Computed values

[DFT (PBEsol)] intermetallic MgHfNi4 [No. 216], -3.6% (001) biaxial strain, out-of-plane dimension fixed: density of states within about 0.2 eV of the Fermi level = 0.619 states/eV per atom, energy relative to the unstrained cell = 46.62 meV/atom, mean in-plane stress, positive in tension = -17.13 GPa
[r2SCAN meta-GGA] ruthenium oxide RuO2 [No. 12]: volume = 11.1 Å³ per atom [observed: RuO2 (P42/mnm): volume = 10.46 Å³/atom (diffraction)]
[MS2] Na2ScAsSe2S2 [No. 10] (remark: doubtful: it includes the strain energy of another functional's geometry): energy of formation = -1.17 eV per atom
[vdW-DF3-opt1] Cs2TeCl4Br2 [I4/mmm]: calculated band gap = 1.99 eV
[r2SCAN meta-GGA] CaSiF6 [No. 148]: density = 2.867 g/cm³, mean distance to the nearest neighbour = 1.767 Å, lattice constant a = 5.141 Å, lattice constant c = 13.83 Å, mean distance from the Ca site to its 6 nearest neighbours = 2.266 Å [observed: a = 5.35, c = 13.583 Å (laboratory powder X-ray diffraction); CaSiF6 (phase not stated): density = 2.66 g/cm³ (291 K)]
[r2SCAN+SOC] intermetallic Mn8Sn [No. 139], -1% strain applied along the [001] axis: calculated band gap = 0.00 eV
[r2SCAN meta-GGA] Hf2Co3Si4 [P-3m1]: density of states within about 0.2 eV of the Fermi level = 0.600 states/eV per atom
[DFT (PBEsol)] ZnSi2O5 [No. 15]: volume = 10.0 Å³ per atom